PBE predicts that GeHf5N8 (Pm) (remark: doubtful) has an electron effective mass of 0.45 m_e.

PBEsol gives NaBH4 (P42/nmc) (started as P42/nmc) (remark: without LO-TO splitting) a highest zone-center phonon of 2410 cm-1. Measurements on NaBH4 (Fm-3m) find a highest zone-centre phonon of 2340 cm⁻¹ (powder, 295 K, Raman).

rigid-ion Morse (force field) gives SnGeSi2O8 (P2/m) (+0.75% biaxial strain in the (001) plane) a volume of 9.5 Å³/atom.

r2SCAN predicts that GeCuPF (#123) (in the unit cell of SnCuPF) has an elastic Debye temperature of 329.3 K.

PBE predicts that BaCuRuAs$_2$ (#119) has a density of states within about 0.2 eV of the Fermi level of 0.739 states/eV per atom.

PBE gives Y2Re4SiGeC2 (Amm2) (+0.8% biaxial strain in the (001) plane) a density of states within about 0.2 eV of the Fermi level of 0.504 states/eV per atom, an energy relative to the unstrained cell of 1.738 meV/atom and a mean in-plane stress, positive in tension of 2.426 GPa.

BLYP predicts that Ti4Cr4CN7 (Amm2) (remark: doubtful) has a magnetic moment of 0.57 μB/atom.

PBEsol gives Sc3GaN4 (C2/m) (remark: doubtful) a static dielectric constant of 55.8.

SevenNet-l3i5 (machine-learned potential) predicts that Cs$_2$RbBr$_3$ (#139) has an elastic constant C44 of 1.12 GPa.

PBE0@PBE predicts that InGaAlN$_3$ (#8) (-1.5% equibiaxial strain in (001)) has a calculated smallest direct gap of 3.158 eV.

PBE predicts that Ti$_2$RuAl$_3$ (#119) (-1.2% equibiaxial strain in (001)) has a density of states within about 0.4 eV of the Fermi level of 0.536 states/eV per atom, an energy relative to the unstrained cell of 2.542 meV/atom and a mean in-plane stress, positive in tension of -2.217 GPa.

PBE predicts that ordered Ge$_{0.5}$Si$_{2.5}$N$_4$ (#166) (remark: doubtful) has a formation energy of -0.68 eV/atom.